With GLLB-SC, we obtain for orthorhombic CaHfO3 (Pnma) a computed bandgap of 7.7 eV.

Calculations on Co3Fe2Ni2Pt7 (P4mm) with EAM (force field) yield a minimum optical phonon frequency ω_min at the Γ point (imaginary modes negative) of 30.23 1/cm.

With GLLB-SC, we obtain for B4SbP3 (P-43m) (+3% biaxial strain in the (110) plane, other dimensions held) a computed bandgap of 1.1 eV.

Calculations on Ba2OPbSr (P4/mmm) (under biaxial strain of +1.2% in the (001) plane) with GGA-PBE yield a volume per atom of 32 Å³/atom.

Calculations on BiCuOSe (P4/nmm) (under biaxial strain of -1% in the (110) plane) with HSE yield a computed bandgap of 1.2 eV. Experiment gives unstrained BiCuOSe (ZrSiCuAs type, P4/nmm) a band gap of 0.8 eV (indirect).

Calculations on Zn4S3Se (P3m1) (+0.5% biaxial strain in the (11-20) plane) with Stillinger-Weber (force field) yield a volume per atom of 21 Å³/atom.

Calculations on CaO6PbSrTi (I-4) (under biaxial strain of -0.75% in the (001) plane) with MACE-MPA-0 (machine-learned potential) yield a strain energy Es of 1.074 meV atom⁻¹ and a mean in-plane stress σ∥ (positive = tensile) of -1.739 GPa.

Calculations on thorium (Fm-3m) (initially FCC) with r²SCAN yield a volume per atom of 32 Å³/atom. In experiments on Th (Fm-3m), the volume is 32.86 Å³/atom (diffraction).

Calculations on MoTaW2 (P2/m) with GGA-PBEsol yield a near-Fermi-level density of states (DOS, window half-width ≈ 0.2 eV) of 0.376 states/eV per atom and a ⟨vF⟩ of 7.744 10⁵ m/s.

Calculations on wurtzite Si0.5Ge0.5 with Tersoff (force field) yield a GH of 56.95 GPa, a Young's modulus E in the Hill approximation of 140.1 GPa and an E − E(P3m1) of -0.57 meV atom⁻¹.

Calculations on LiSrGaP2 (I-4m2) (on the lattice of LiBaGaP2) with HSE06@PBE yield a computed bandgap of 1.5 eV.

Calculations on In4SbBi3 (I4mm) with LAK yield a near-Fermi-level density of states (DOS, window half-width ≈ 0.4 eV) of 0.277 states/eV per atom.

With rVV10, we obtain for gallium phosphide (R-3m) a volume per atom of 21 Å³/atom. In the lab, GaP (F-43m) shows a volume of 20.24 Å³/atom (diffraction).

With GGA-PBEsol, we obtain for ScAlO3 (R3c) a minimum optical phonon frequency ω_min at the Γ point (imaginary modes negative) of 236.8 1/cm, a ⟨ε∞⟩ of 4.242, a static refractive index n(0) averaged over directions of 2.060 and a birefringence (ne − no) of -0.063.

With GGA-PBEsol, we obtain for FePt2Li (P4/mmm) (on the lattice of FePt2Ni) a near-Fermi-level density of states (DOS, window half-width ≈ 0.2 eV) of 0.760 states/eV per atom, a ⟨vF⟩ of 3.674 10⁵ m/s, a spin polarization around the Fermi energy of -49.06 %, a largest local magnetic moment (spin contribution) of 3.092 μB, a Drude plasma energy ħω_p averaged over directions of 5.989 eV and an intraband plasma frequency ωp (E ∥ ab) of 6.021 eV.

Calculations on Ba4Sb3 (I-43d) with MACE-MPA-0 (machine-learned potential) (remark: without LO-TO splitting) yield a highest optical phonon frequency at Γ of 98 1/cm.

With GGA-PBE, we obtain for lead sulfide (Cmcm) a computed bandgap of 1.0 eV. Experimentally, PbS (phase not stated) has a band gap of 0.41 eV (direct, bulk).

Calculations on clinopyroxene NaO6Si2Ti (uniaxial strain ∥ [100]: +0.75%) with MACE-MPA-0 (machine-learned potential) yield a strain energy Es of 0.259 meV atom⁻¹ and a tension-positive uniaxial stress of 1.007 GPa.

With PBE+D3(BJ), we obtain for ordered Bi2Te1.5S0.5Se (Pm) (uniaxial strain ∥ [001]: -3%) an a of 7.397 angstrom, a b-axis lattice constant of 4.297 angstrom, a cell parameter along the c axis of 9.752 angstrom, a ρ of 7.785 g/cm3, a mean NN distance of 2.914 angstrom and a minimum distance from Bi to its nearest neighbors of 2.733 angstrom.

With GGA-PBEsol, we obtain for HgSn2 (Fm-3m) a ρ of 8.636 g/cm3, a mean NN distance of 3.013 angstrom, an a of 6.958 angstrom and an average distance from the Hg site to its 8 nearest neighbors of 3.013 angstrom.

With MACE-MPA-0 (machine-learned potential), we obtain for Sc2GaAlSe6 (R3) a C44 of 22.95 GPa, a ν_VRH of 0.263, an isotropic aggregate VP of 4.223 km/s, a polycrystalline transverse sound velocity of 2.395 km/s and a Debye characteristic temperature from elastic data of 276.2 K.

Calculations on GeZrO3 (I4/m) (at 0.5 GPa) with PET-MAD-S 1.6 (machine-learned potential) yield a volume per atom of 16 Å³/atom.

With r²SCAN, we obtain for an isolated sheet of In2Se2SnTe2 (remark: doubtful) a work function φ of 5.2 eV.

Calculations on GaAl3P2As2 (Pm) (+1% biaxial strain in the (001) plane) with GFN1-xTB (tight binding) yield a volume per atom of 22 Å³/atom.